Calculated properties

crystal & space group & system & method & remark & V/N [Å3/atom] & measured \\
\hline
NbV$_2$TiO$_8$ & Pm & - & PET-OMat-S (machine-learned potential) & doubtful: it relaxed to a cell whose proportions differ from the given one's by over 8% & 17.9 & - \\
ZrHf$_3$O$_8$ & P$\bar{4}$m2 & (100) plane strained biaxially by +1% & r2SCAN meta-GGA & - & 11.2 & - \\
SiO2 & Fddd & -0.5% uniaxial strain along [100] & non-SCC DFTB (tight binding) & - & 13.0 & unstrained SiO2 (P3221): volume 12.55 Å³/atom (diffraction) \\
AlInN$_2$ & P3m1 & (0001) plane strained biaxially by +1% & PET-OMat-S (machine-learned potential) & - & 13.4 & - \\